DFT results

1. h-scandium mononitride, hexagonal wurtzite as starting point: PBE elastic modulus C<sub>33</sub> 345.1 GPa, elastic modulus C<sub>44</sub> 130.2 GPa, relative energy E<sub>rel</sub> (reference: P63/mmc structure) 0.23 meV per atom, Poisson's ratio from the Hill-averaged bulk and shear moduli 0.310, polycrystalline P-wave velocity 8.395 km/s, transverse wave speed c<sub>T</sub> in a polycrystalline solid 4.401 km/s
2. chalcopyrite LiInTe2 in I-42d: PBE elastic modulus C<sub>33</sub> 35.73 GPa, elastic modulus C<sub>44</sub> 15.17 GPa, Poisson's ratio from the Hill-averaged bulk and shear moduli 0.303, polycrystalline P-wave velocity 2.871 km/s, transverse wave speed c<sub>T</sub> in a polycrystalline solid 1.526 km/s, elastic-constant Debye temperature T<sub>D</sub> 156.6 K
3. Au<sub>2</sub>BrF in I4<sub>1</sub>md: r2SCAN+D3(BJ)-ATM elastic modulus C<sub>33</sub> 56.71 GPa, elastic modulus C<sub>44</sub> 4.10 GPa, Poisson's ratio from the Hill-averaged bulk and shear moduli 0.402, polycrystalline P-wave velocity 1.870 km/s, transverse wave speed c<sub>T</sub> in a polycrystalline solid 0.757 km/s, elastic-constant Debye temperature T<sub>D</sub> 90.77 K
4. SnSi<sub>5</sub> in P3m1: r2SCAN elastic modulus C<sub>33</sub> 181.9 GPa, elastic modulus C<sub>44</sub> 50.76 GPa, Poisson's ratio from the Hill-averaged bulk and shear moduli 0.221, estimated Vickers hardness (empirical correlation) 8.606 GPa, polycrystalline P-wave velocity 7.044 km/s, transverse wave speed c<sub>T</sub> in a polycrystalline solid 4.217 km/s
5. Ta<sub>2</sub>Nb<sub>3</sub>MoC<sub>6</sub> in P3m1: PBEsol elastic modulus C<sub>33</sub> 568.0 GPa, elastic modulus C<sub>44</sub> 262.6 GPa
6. Nb2S3Se in P3m1: PBE+D3(BJ) elastic modulus C<sub>33</sub> 61.64 GPa, elastic modulus C<sub>44</sub> 1.79 GPa, Poisson's ratio from the Hill-averaged bulk and shear moduli 0.349
7. AlN in P-6m2: rev-vdW-DF2 elastic modulus C<sub>33</sub> 38.00 GPa, elastic modulus C<sub>44</sub> 34.66 GPa
8. PtS2 in P-3m1: optB88-vdW elastic modulus C<sub>33</sub> 32.05 GPa, elastic modulus C<sub>44</sub> 29.91 GPa
9. BaSrHf2O6 in P4/mmm: PBE elastic modulus C<sub>33</sub> 328.5 GPa, elastic modulus C<sub>44</sub> 82.42 GPa, Poisson's ratio from the Hill-averaged bulk and shear moduli 0.245, polycrystalline P-wave velocity 6.160 km/s, transverse wave speed c<sub>T</sub> in a polycrystalline solid 3.582 km/s, elastic-constant Debye temperature T<sub>D</sub> 483.5 K
10. wurtzite cadmium(II) telluride: LDA elastic modulus C<sub>33</sub> 78.52 GPa, elastic modulus C<sub>44</sub> 12.25 GPa, Poisson's ratio from the Hill-averaged bulk and shear moduli 0.355, polycrystalline P-wave velocity 3.307 km/s, transverse wave speed c<sub>T</sub> in a polycrystalline solid 1.567 km/s, elastic-constant Debye temperature T<sub>D</sub> 163.5 K [expt.: CdTe (F-43m): Debye temperature 158 K; CdTe (zincblende, F-43m): Poisson's ratio 0.41, longitudinal speed of sound 3.4 km/s (300 K), transverse speed of sound 1.7 km/s (300 K)]
11. GaAl2B3P6 in P3m1: PBEsol elastic modulus C<sub>33</sub> 307.2 GPa, elastic modulus C<sub>44</sub> 52.61 GPa, Poisson's ratio from the Hill-averaged bulk and shear moduli 0.231, estimated Vickers hardness (empirical correlation) 10.87 GPa, polycrystalline P-wave velocity 8.264 km/s, transverse wave speed c<sub>T</sub> in a polycrystalline solid 4.886 km/s
12. 2H-SnS2 in P-3m1: PBE+D3(BJ) elastic modulus C<sub>33</sub> 29.44 GPa, elastic modulus C<sub>44</sub> 11.01 GPa, Poisson's ratio from the Hill-averaged bulk and shear moduli 0.234 [expt.: C33 39 GPa (2H (also labelled 1T), trigonal berndtite, single crystal, 295 K, rho*v_L^2 from time-domain Brillouin scattering velocity)]
13. BaCaSn2O6 in P4/mmm: PBE elastic modulus C<sub>33</sub> 267.6 GPa, elastic modulus C<sub>44</sub> 70.02 GPa, Poisson's ratio from the Hill-averaged bulk and shear moduli 0.257, polycrystalline P-wave velocity 6.410 km/s, transverse wave speed c<sub>T</sub> in a polycrystalline solid 3.664 km/s, elastic-constant Debye temperature T<sub>D</sub> 502.3 K
14. rutile magnesium difluoride: PBEsol elastic modulus C<sub>33</sub> 195.6 GPa, elastic modulus C<sub>44</sub> 51.93 GPa, Poisson's ratio from the Hill-averaged bulk and shear moduli 0.280, polycrystalline P-wave velocity 7.260 km/s, transverse wave speed c<sub>T</sub> in a polycrystalline solid 4.014 km/s, elastic-constant Debye temperature T<sub>D</sub> 599.2 K [expt.: C33 199 GPa (tetragonal, single crystal, 298 K), C44 55.2 GPa (single crystal, 298 K, ultrasonic pulse), Poisson's ratio 0.269, longitudinal speed of sound 7.4 km/s (rutile, polycrystal), transverse speed of sound 4.14 km/s (rutile, polycrystal), Debye temperature 535 K (tetragonal, single crystal)]
15. trisodium antimonide in P6<sub>3</sub>/mmc, at the lattice parameters of Na<sub>3</sub>As: LDA elastic modulus C<sub>33</sub> 88.25 GPa, elastic modulus C<sub>44</sub> 11.93 GPa, Poisson's ratio from the Hill-averaged bulk and shear moduli 0.296, polycrystalline P-wave velocity 4.559 km/s, transverse wave speed c<sub>T</sub> in a polycrystalline solid 2.456 km/s, elastic-constant Debye temperature T<sub>D</sub> 285.3 K
16. CuAu-ordered Ga2PAs in P-4m2: r2SCAN elastic modulus C<sub>33</sub> 127.5 GPa, elastic modulus C<sub>44</sub> 69.78 GPa, Poisson's ratio from the Hill-averaged bulk and shear moduli 0.225, estimated Vickers hardness (empirical correlation) 8.547 GPa, polycrystalline P-wave velocity 5.804 km/s, transverse wave speed c<sub>T</sub> in a polycrystalline solid 3.456 km/s
17. InGaS2 in P4/mmm: r2SCAN elastic modulus C<sub>33</sub> 140.0 GPa, elastic modulus C<sub>44</sub> 25.74 GPa, Poisson's ratio from the Hill-averaged bulk and shear moduli 0.316, polycrystalline P-wave velocity 4.601 km/s, transverse wave speed c<sub>T</sub> in a polycrystalline solid 2.385 km/s, elastic-constant Debye temperature T<sub>D</sub> 291.7 K
18. BaCd<sub>2</sub>P<sub>2</sub> in P-3m1, at the lattice parameters of BaCd<sub>2</sub>As<sub>2</sub>: PBEsol elastic modulus C<sub>33</sub> 81.13 GPa, elastic modulus C<sub>44</sub> 27.88 GPa, Poisson's ratio from the Hill-averaged bulk and shear moduli 0.200, polycrystalline P-wave velocity 3.946 km/s, transverse wave speed c<sub>T</sub> in a polycrystalline solid 2.417 km/s, elastic-constant Debye temperature T<sub>D</sub> 265.0 K
19. PbCdPF in P4/nmm, at the lattice parameters of CaCdPF: rVV10 elastic modulus C<sub>33</sub> 97.02 GPa, elastic modulus C<sub>44</sub> 35.30 GPa, Poisson's ratio from the Hill-averaged bulk and shear moduli 0.340, polycrystalline P-wave velocity 3.992 km/s, transverse wave speed c<sub>T</sub> in a polycrystalline solid 1.964 km/s, elastic-constant Debye temperature T<sub>D</sub> 246.8 K
20. lonsdaleite elemental silicon: PBEsol elastic modulus C<sub>33</sub> 210.3 GPa, elastic modulus C<sub>44</sub> 46.75 GPa, Poisson's ratio from the Hill-averaged bulk and shear moduli 0.236, estimated Vickers hardness (empirical correlation) 9.080 GPa, polycrystalline P-wave velocity 8.661 km/s, transverse wave speed c<sub>T</sub> in a polycrystalline solid 5.092 km/s [expt.: Si (Fd-3m): transverse speed of sound 5.39 km/s (single crystal); Si (cubic, Fd-3m): Poisson's ratio 0.28, longitudinal speed of sound 9 km/s; Si (diamond, Fd-3m): Knoop hardness 1150 kgf/mm² (300 K)]
21. 2H-SiC in P63mc, started as wurtzite: GFN1-xTB (tight binding) elastic modulus C<sub>33</sub> 469.4 GPa, elastic modulus C<sub>44</sub> 107.4 GPa, relative energy E<sub>rel</sub> (reference: P63mc structure) 19.63 meV per atom, Poisson's ratio from the Hill-averaged bulk and shear moduli 0.231, estimated Vickers hardness (empirical correlation) 20.07 GPa, polycrystalline P-wave velocity 11.37 km/s [expt.: SiC (phase not stated): Knoop hardness 2480 kgf/mm² (nominal value), longitudinal speed of sound 11.82 km/s (ceramic, 293 K, sintered); SiC (α, P63mc): Poisson's ratio 0.14]
22. YSc<sub>2</sub>GaN<sub>4</sub> in R-3m: PBEsol elastic modulus C<sub>33</sub> 396.2 GPa, elastic modulus C<sub>44</sub> 96.41 GPa, Poisson's ratio from the Hill-averaged bulk and shear moduli 0.281, polycrystalline P-wave velocity 7.810 km/s, transverse wave speed c<sub>T</sub> in a polycrystalline solid 4.308 km/s, elastic-constant Debye temperature T<sub>D</sub> 633.2 K
23. SnC<sub>5</sub>Si<sub>2</sub> in P3m1: GFN1-xTB (tight binding) elastic modulus C<sub>33</sub> 476.6 GPa, elastic modulus C<sub>44</sub> 74.71 GPa
24. ZrMoS<sub>4</sub> in P-6m2: GFN1-xTB (tight binding) (remark: doubtful: it relaxed to a cell whose proportions differ from the given one's by over 8%) elastic modulus C<sub>33</sub> 76.10 GPa, elastic modulus C<sub>44</sub> 7.13 GPa